r2SCAN run on zinc hafnium ruthenium oxide ZnHfRuO₆ [P321] finished: volume per atom = 11.3 Å^3/atom
r2SCAN+rVV10 run on CaCd₇Al₄As₄S₈ [R3m] finished: volume per atom = 24.5 Å^3/atom
r2SCAN run on Be2C [Fm-3m] finished: volume per atom = 6.8 Å^3/atom [experiment: volume = 6.77 Å³/atom (diffraction)]
r2SCAN+rVV10 run on Sc3Se3S [Cm] finished: volume per atom = 21.7 Å^3/atom
r2SCAN run on magnesium cobalt germanide Mg₃Co₄Ge₃ [I4/mmm] finished: volume per atom = 13.9 Å^3/atom
r2SCAN run on hafnium iron phosphide Hf₂FeP [P2₁/m] finished: volume per atom = 16.2 Å^3/atom
r2SCAN+rVV10 run on CuAg2P [P1] finished: volume per atom = 15.9 Å^3/atom
r2SCAN run on indium tin oxide In₃SnO₆ [R3̄] finished: volume per atom = 13.5 Å^3/atom
r2SCAN run on CuGe₂O₅ [P2/m] finished: volume per atom = 9.6 Å^3/atom
r2SCAN run on cesium ruthenium oxide CsRuO₂ [Cmcm] finished: volume per atom = 24.6 Å^3/atom
r2SCAN run on copper gallium molybdenum oxide CuGaMoO₅ [Pc] finished: volume per atom = 13.5 Å^3/atom
r2SCAN run on La3GaO6 [Cmc21] finished: volume per atom = 15.8 Å^3/atom
r2SCAN run on VWNi2 [P21/m] finished: volume per atom = 12.5 Å^3/atom
r2SCAN run on CuHfO3 [P-1] finished: volume per atom = 11.0 Å^3/atom
r2SCAN run on ScRuSn₂ intermetallic [P4₂/mnm] finished: volume per atom = 22.0 Å^3/atom
PBEsol run on cobalt molybdenum sulfide CoMo₃S₄ [P1̄] finished: volume per atom = 15.9 Å^3/atom
r2SCAN+rVV10 run on KTlBr4 [P212121] finished: volume per atom = 33.0 Å^3/atom
r2SCAN run on Pt4Ge [Cmmm] finished: volume per atom = 16.1 Å^3/atom
r2SCAN run on calcium zirconium selenide CaZrSe₃ [C2/m] finished: volume per atom = 28.5 Å^3/atom
r2SCAN run on copper scandium oxide CuSc₂O₄ [P2₁/c] finished: volume per atom = 11.1 Å^3/atom
r2SCAN run on GeSi [P3₁12], no spin finished: volume per atom = 23.1 Å^3/atom
r2SCAN+rVV10 run on AgIn₂O₂(OH)₄ [P1̄] finished: volume per atom = 9.6 Å^3/atom
r2SCAN run on yttrium molybdenum nitride Y₃MoN₅ [I4/mcm] finished: volume per atom = 13.5 Å^3/atom
r2SCAN+rVV10 run on Hf2SnO5 [P21/c] finished: volume per atom = 12.8 Å^3/atom